Simulation summary

| Formula | Symmetry | System | experimental value | Functional | Remark | top zone-centre optical mode [cm-1] |
|---|---|---|---|---|---|---|
| cubic BaTiO3 | Pm-3m | +1% uniaxial strain along [110] | unstrained BaTiO3 (P4mm): highest zone-centre phonon = 515 cm⁻¹ (single crystal, Raman) | PET-MAD-S 1.6 (machine-learned potential) | without LO-TO splitting | 459 |
| hexagonal B2NP | P-6m2, no. 187 | - | - | PBE+D3(BJ) | without LO-TO splitting | 1357 |
| SrSi2 | R-3m | - | - | LDA | without LO-TO splitting | 442 |
| tetragonal TaNbC2 (tantalum niobium carbide) | P4/mmm, no. 123 | - | - | PBEsol | without LO-TO splitting | 617 |
| cubic Al4SbAs3 | P-43m, no. 215 | under biaxial strain of +0.75% in the (001) plane | - | PET-OMAD-S+D3(BJ) (machine-learned potential) | without LO-TO splitting | 383 |
| zinc blende GaSb | F-43m, no. 216 | uniaxial strain ε = -0.8% along [001] | unstrained GaSb (zinc blende, F-43m): highest zone-centre phonon = 225.6 cm⁻¹ (Raman scattering) | PBE | without LO-TO splitting | 216 |
| tetragonal TiTaRuCu intermetallic | P4mm, no. 99 | - | - | PET-OMat-S (machine-learned potential) | without LO-TO splitting | 279 |
| cubic perovskite SrTiO3 | - | - | highest zone-centre phonon = 546 cm⁻¹ (cubic perovskite, earlier experimental reports) | PBEsol | without LO-TO splitting | 533 |
| SiS2-type BeI2 | - | - | - | MACE-MPA-0+D3(BJ) (machine-learned potential) | without LO-TO splitting | 518 |
| tetragonal NbAs (niobium arsenide) | I41md, no. 109 | under biaxial strain of +1.2% in the (001) plane | unstrained NbAs (body-centred tetragonal, non-centrosymmetric (C4v), I41md): highest zone-centre phonon = 275 cm⁻¹ (single crystal, 300 K, Raman spectroscopy) | CHGNet 0.3.0 (machine-learned potential) | without LO-TO splitting | 165 |
| tetragonal MgSn5As4 (magnesium tin arsenide) | P-42m, no. 111 | - | - | PET-OMAD-S (machine-learned potential) | without LO-TO splitting | 213 |
| rhombohedral K2ClBr | R-3m, no. 166 | under biaxial strain of -1% in the (0001) plane | - | PBEsol | without LO-TO splitting | 158 |